First-principles data

- rhombohedral CsNaInBi (R3m): HSE12 volume 42.3 Å³ per atom
- monoclinic C10H24N2NiO6 (C2): rVV10 largest spin moment on one atom 1.604 μB
- PbSnMgSe3 (I4mm): r2SCAN meta-GGA hole mass (harmonic mean over directions) 0.204 m_e
- Cs6O2ClBr (Cmmm), on the lattice of Rb6O2ClBr: HSE06 hybrid DFT calculated band gap 2.02 eV
- orthorhombic Sr4Rh3P (Pmm2): DFT (PBEsol) (remark: without LO-TO splitting) top optical phonon 336 cm⁻¹
- orthorhombic InGa3Al2N6 (C222): r2SCAN meta-GGA (remark: without LO-TO splitting) top optical phonon 728 cm⁻¹
- cubic ScNbCo4 (F-43m): DFT (PBEsol) density of states within about 0.2 eV of the Fermi level 1.272 states/eV per atom
- monoclinic Cd3ZnHg2O6 (C2/c): AK13 mean electron mass 0.48 electron masses
- monoclinic Ge2H12B2N2 (P21/c), under 4 GPa pressure: rVV10 volume 8.0 Å³ per atom
- trigonal Cr2Se3 (P-31c), +2% equibiaxial strain in (0001): PET-OMat-S (machine-learned potential) volume 21.1 Å³ per atom [lab value: unstrained Cr2Se3 (R-3): volume 19.49 Å³/atom (diffraction)]
- monoclinic CoNiAlSi2 (Cm): HSE06 hybrid DFT calculated band gap 0.00 eV
- cubic Rb2AgAsF6 (Fm-3m): HSE06+BSE binding energy of the lowest direct exciton 1.746 eV, energy of the lowest bright exciton 3.760 eV, refractive index at 589 nm with excitons 1.823